{"formula": "lutetium tantalum oxide (LuTaO4)", "sg": "P-4m2", "xc": "DFT-PBE", "volume per atom [Å^3/atom]": 11, "measured": "LuTaO4 (P2/c): volume 11.92 Å³/atom (diffraction)"}
{"formula": "HfZr2GeO8", "sg": "P-4m2", "xc": "HSE06@PBE", "calculated bandgap energy [eV]": 2.3}
{"formula": "scandium indium aluminum nitride (ScInAl2N4)", "sg": "Pm", "xc": "PET-MAD-S 1.6 (machine-learned potential)", "G_VRH [GPa]": 76.43, "E_VRH [GPa]": 199.2}
{"formula": "indium silver oxide (InAgO)", "sg": "P4/mmm", "xc": "SevenNet-0 (machine-learned potential)", "remark": "doubtful: it relaxed to a cell whose proportions differ from the given one's by over 8%", "elastic modulus C11 [GPa]": 98.01, "elastic modulus C12 [GPa]": 91.77, "elastic modulus C13 [GPa]": 33.76, "elastic modulus C33 [GPa]": 152.1, "elastic modulus C44 [GPa]": 5.79}
{"formula": "In2Al2P3As", "sg": "Pm", "xc": "DFT-PBEsol", "a-axis lattice constant [Å]": 7.001, "b lattice parameter [Å]": 4.041, "cell parameter along the c axis [Å]": 7.023, "mass per unit volume [g/cm^3]": 3.999, "avg. NN distance r_NN [Å]": 2.433, "lattice angle β of the conventional cell [deg]": 109.4}
{"formula": "La5Sb3", "sg": "P63/mcm", "xc": "PBE+D3(BJ)", "formation energy per atom [eV/atom]": -1.0, "measured": "formation enthalpy -853.7 kJ/mol, or -1.106 eV/atom (300 K, direct-reaction isoperibol calorimetry)"}
{"formula": "yttrium gallium nitride (YGaN2)", "sg": "Cm", "xc": "DFT-PBE", "calculated minimum vertical band gap [eV]": 1.445}
{"formula": "Li2SiO3", "sg": "Cmc2_1", "case": "-1.2% biaxial strain in the (001) plane", "xc": "rigid-ion Morse (force field)", "volume per atom [Å^3/atom]": 10, "measured": "unstrained Li2SiO3 (Cmc21): volume 9.84 Å³/atom (diffraction)"}
{"formula": "ordered PbS0.375Se0.625", "sg": "Pm", "xc": "DFT-HSE06", "calculated bandgap energy [eV]": 0.8}
{"formula": "ordered Sn0.5Ge0.5O", "sg": "Cm", "xc": "rev-vdW-DF2", "direction-averaged hole mass m_h (harmonic mean) [mₑ]": 1.093}
{"formula": "Cd", "sg": "P6/mmm", "xc": "DFT-PBEsol", "volume per atom [Å^3/atom]": 22, "measured": "Cd (P63/mmc): volume 21.59 Å³/atom (diffraction)"}
{"formula": "GaAl4P3As2", "sg": "Imm2", "case": "+3% biaxial strain in the (001) plane", "xc": "DFT-PBE", "distance from P to its farthest first-shell neighbor [Å]": 2.433, "perpendicular strain ε_⊥ along the (001) normal [%]": -2.892}
{"formula": "AgLiSe", "sg": "P4/mmm", "xc": "DFT-PBE", "remark": "without LO-TO splitting", "top zone-centre optical mode [cm^-1]": 260}
{"formula": "ordered Ge0.75Si0.25", "sg": "C2/m", "case": "+0.8% biaxial strain in the (100) plane", "xc": "DFT-PBEsol", "minimum optical phonon frequency ω_min at the Γ point (imaginary modes negative) [cm^-1]": 81.00}
{"formula": "hafnium niobium aluminum carbide (HfNbAlC)", "sg": "P-6m2", "xc": "DFT-r2SCAN", "electronic density of states near the Fermi level (within about 0.4 eV) [states/eV per atom]": 0.346}
{"formula": "Co-Pd-Ni compound CoPd3Ni2", "sg": "Amm2", "case": "+2% biaxial strain in the (001) plane", "xc": "DFT-PBE", "net magnetic moment μ [μ_B/atom]": 0.7}
{"formula": "Ga3P2As", "sg": "Imm2", "xc": "r2SCAN+D3(BJ)", "direction-averaged hole mass m_h (harmonic mean) [mₑ]": 0.198}
{"formula": "La2TaSbO8", "sg": "Cm", "case": "+2% biaxial strain in the (010) plane", "xc": "DFT-PBEsol", "remark": "doubtful", "direction-averaged hole mass m_h (harmonic mean) [mₑ]": 2.319}
{"formula": "B3PAsSb", "sg": "P3m1", "xc": "DFT-PBEsol", "formation energy per atom [eV/atom]": 0.1}
{"formula": "SnSTe", "sg": "P2_1/m", "case": "+2% biaxial strain in the (010) plane", "xc": "PBE+D3(BJ)", "a-axis lattice constant [Å]": 6.220, "b lattice parameter [Å]": 3.817, "cell parameter along the c axis [Å]": 6.876, "mass per unit volume [g/cm^3]": 5.668, "avg. NN distance r_NN [Å]": 2.726, "shortest Sn–X distance (X in the first shell) [Å]": 2.614}
{"formula": "tetragonal ZrO2", "xc": "DFT-PBE", "low-frequency dielectric constant": 92, "measured": "static permittivity 26 (tetragonal, ceramic, 298 K, at 100 kHz)"}
{"formula": "GeSi5", "sg": "C2/m", "case": "+1% uniaxial strain along [010]", "xc": "DFT-PBEsol", "calculated bandgap energy [eV]": 0.4}
{"formula": "ordered W0.5Mo0.5S2", "case": "sheet, on the lattice of WMoSe4", "xc": "DFT-PBE", "ionisation energy [eV]": 5.6}
{"formula": "holmium silver telluride (HoAgTe2)", "sg": "I4_1/amd", "xc": "MACE-MPA-0 (machine-learned potential)", "minimum optical phonon frequency ω_min at the Γ point (imaginary modes negative) [cm^-1]": -36.62}
{"formula": "cadmium manganese telluride (Cd4MnTe5)", "sg": "Imm2", "xc": "DFT-PBE", "mass per unit volume [g/cm^3]": 5.437, "avg. NN distance r_NN [Å]": 2.802, "a-axis lattice constant [Å]": 4.635, "b lattice parameter [Å]": 23.09, "cell parameter along the c axis [Å]": 6.522, "average Mn-site bond length (4 nearest neighbors) [Å]": 2.736}
{"formula": "GaAlNAs", "sg": "P3m1", "xc": "DFT-PBE", "mass per unit volume [g/cm^3]": 4.503, "avg. NN distance r_NN [Å]": 2.078, "a-axis lattice constant [Å]": 3.619, "cell parameter along the c axis [Å]": 6.034, "average As-site bond length (4 nearest neighbors) [Å]": 2.398}
{"formula": "tantalum oxide (Ta2O5)", "sg": "Pbam", "xc": "DFT-PBE", "remark": "doubtful: it includes the strain energy of another functional's geometry", "energy difference ΔE with respect to the I4/mmm phase [meV/atom]": -53.86}
{"formula": "Na3SbO4", "sg": "P-43n", "xc": "DFT-PBEsol", "electron effective mass m* [mₑ]": 0.40}
{"formula": "manganese nickel cobalt boride (MnNi2CoB2)", "sg": "Cm", "xc": "DFT-PBEsol", "average Ni-site bond length (15 nearest neighbors) [Å]": 2.456}
{"formula": "copper oxide (CuO2)", "sg": "Fd-3m", "case": "at 8 GPa", "xc": "DFT-PBE", "net magnetic moment μ [μ_B/atom]": 0.3}
{"formula": "LaGaAs", "sg": "I-4m2", "case": "-2% biaxial strain in the (100) plane", "xc": "PET-OMat-S (machine-learned potential)", "strain energy per atom [meV/atom]": 5.825, "average in-plane stress (tensile positive) [GPa]": -1.823}
{"formula": "ordered Hf0.25Ti0.75", "sg": "Imm2", "case": "+2.4% uniaxial strain along [100]", "xc": "DFT-r2SCAN", "electronic density of states near the Fermi level (within about 0.2 eV) [states/eV per atom]": 0.946, "avg. Fermi velocity v_F [10⁵ m/s]": 2.975}